Simulation summary

[r²SCAN] ordered InP₀.₅As₀.₅ (space group P1): lattice constant a = 4.245 Å, lattice constant b = 7.357 Å, lattice constant c = 11.23 Å
[HSE06@PBE] AlBNAs (112̄0) (space group R3m), 8.1-Å-thick slab: ionization energy = 5.2 eV
[MACE-MPA-0 (machine-learned potential)] ordered Ge₀.₂₅Si₀.₇₅O₂ (space group P2/m), neutral missing germanium atom (VGe), relative to the pure elements, supercell of 48 atoms: defect formation energy = 9.9 eV
[PBE] Ga2Al2N3As (space group P3m1), neutral Ga vacancy (next to 4 N), 32-atom cell, from the pure elements (remark: doubtful): defect formation energy = 0.6 eV
[PBEsol+U] ilmenite-type nickel(II) titanate (0001), 13.8-Å-thick slab: net moment = 0.4 μB/atom
[RPBE] ordered Mg₀.₅Zn₀.₅O (010) (space group C2/m), 7.5-Å-thick slab (remark: doubtful: it includes the strain energy of another functional's geometry): surface energy = 1.8 J/m2
[r²SCAN] titanium orthosilicate (space group C2/m): energy of formation = -3.0 eV/atom
[r2SCAN+rVV10] wurtzite indium(III) arsenide (101̄0), 11.2-Å-thick slab: theoretical band gap = 0.9 eV; vs expt.: InAs (wurtzite, P63mc): band gap = 0.44 eV (nanostructure, 300 K, polarized photocurrent spectroscopy)